First-principles data

crystal	space group	method	result	lab value
CdSiP2	I-42d, no. 122	LAK	isotropic shear modulus 44.2 GPa; isotropic Young's modulus 112 GPa; isotropic Poisson's ratio 0.269; elastic constant C11 128 GPa; elastic constant C12 55.5 GPa; elastic constant C13 63.5 GPa	-
trippkeite (CuAs2O4)	-	r²SCAN0	spin moment of Cu 0.79 μB	-
Mg3Sb2	P-3m1	DFT (PBE)	lattice constant a 4.597 Å; lattice constant c 7.267 Å	a = 4.582, c = 7.243 Å (La2O3 type, alpha form)
beta-TiBa2O4	-	HSE06+D3	calculated band gap 5.86 eV	-
PbBrF	P4/nmm, no. 129	DFT (PBE)	elastic constant C33 4.5 GPa; elastic constant C44 8.8 GPa; elastic constant C66 21.7 GPa	-
alpha-IrLi2O3	C2/m, no. 12	revPBE	energy of formation -1.27 eV per atom	-
NaSb	P2_1/c, no. 14	SCAN	lattice constant a 6.737 Å; lattice constant b 6.307 Å; lattice constant c 12.409 Å; cell angle β 117.32 degrees	a = 6.8, b = 6.34, c = 12.48 Å (experimental cell quoted from Crystal Structures 1, on the paper's own axes)
cubic perovskite ZrBaO3	-	vdW-DF-cx	elastic constant C33 323 GPa; elastic constant C44 86.7 GPa; elastic constant C66 86.7 GPa	-